Calculations on Sr2CuCl4I2 (space group I4/mmm) (at 3 GPa) with rVV10 yield an electronic DOS in a window of about ±0.2 eV centered on the Fermi energy of 0.300 states/eV per atom.
With PET-MAD-S 1.6 (machine-learned potential), we obtain for HfN₅Nb₂Ti₂ (space group R-3m) (+2.4% uniaxial strain along [11-20]) a volume per atom of 10.6 Å³/atom.
Calculations on Hf3CoNiSi3 (space group Amm2) (+1.6% biaxial strain in the (001) plane) with PBE yield a longest Hf bond length in the first coordination shell of 3.508 Å and a perpendicular strain ε⊥ along the (001) normal of -1.841 %.
With PBE+D3(BJ), we obtain for a sheet of Ge2SiP3 (+3% biaxial strain in its plane) a calculated smallest valence-to-conduction band gap at the same k-point of 1.490 eV.
Calculations on gamma-copper(I) bromide (space group F-43m) (+1% uniaxial strain along [111]) with PBEsol yield a lattice constant a of 5.587 Å, a ρ of 5.465 g/cm^3, an average nearest-neighbor distance of 2.416 Å, a minimum distance from Br to its nearest neighbors of 2.416 Å and a longest Br bond length in the first coordination shell of 2.420 Å. As measured, unstrained CuBr (F-43m) has a density of 5.05 g/cm³. As measured, unstrained CuBr (zincblende, F-43m) has a = 5.691 Å.
With HSEsol, we obtain for cubic perovskite rubidium lead bromide (at 2 GPa) a calculated bandgap of 1.84 eV.
Calculations on CsW2N6 (space group Fd-3m) with PBEsol (remark: doubtful) yield a formation energy from the elements of 0.43 eV per atom.
With r2SCAN, we obtain for CO₆Ti₂ (space group C222) (remark: doubtful: it includes the strain energy of another functional's geometry) a formation energy from the elements of -2.46 eV per atom.
With rev-vdW-DF2, we obtain for iron selenide (FeSe) (space group Cmme) a lattice constant a of 5.085 Å, a unit-cell parameter b of 5.177 Å, a c of 5.574 Å, a ρ of 6.103 g/cm^3 and an average nearest-neighbor distance of 2.331 Å. When it is measured, a = 5.309, b = 5.331, c = 5.487 Å (50 K, neutron powder diffraction, on the paper's own axes). When FeSe (P4/nmm) is measured, the density is 6.7 g/cm³ (300 K).
With PBEsol, we obtain for BaSrHf2O6 (space group P4/mmm) an effective mass of electrons of 0.46 m_0.
With RPBE, we obtain for ordered K₀.₅Li₀.₅Ta₀.₅Nb₀.₅O₃ (space group R3) (remark: doubtful: it includes the strain energy of another functional's geometry) a formation energy from the elements of -2.41 eV per atom.
With HSE06@PBE, we obtain for 2H-WSe2 (space group P63/mmc) (-2.25% biaxial strain in the (0001) plane) a calculated smallest valence-to-conduction band gap at the same k-point of 2.246 eV. Experiment gives unstrained WSe2 (2H, P63/mmc) a smallest direct gap of 1.71 eV (77 K, A exciton transition energy, exciton binding not added).
Calculations on HgS₄Se₂Zn₅ (space group Cm) (+1.5% biaxial strain in the (001) plane) with PBE+D3 yield a hole effective mass mh* harmonically averaged over directions of 0.387 m_0.
With PBEsol, we obtain for GeSiCSn (space group R3m) an electronic DOS in a window of about ±0.2 eV centered on the Fermi energy of 0.231 states/eV per atom.
With PBE+D3(BJ), we obtain for ordered W₀.₇₅Mo₀.₂₅Se₂ (space group Cmcm) a ρ of 8.922 g/cm^3, an average nearest-neighbor distance of 2.533 Å, a lattice constant a of 6.562 Å, a unit-cell parameter b of 11.37 Å and a c of 12.77 Å.
Calculations on BHfW (space group P3m1) with PBEsol yield a bulk modulus of 202 GPa.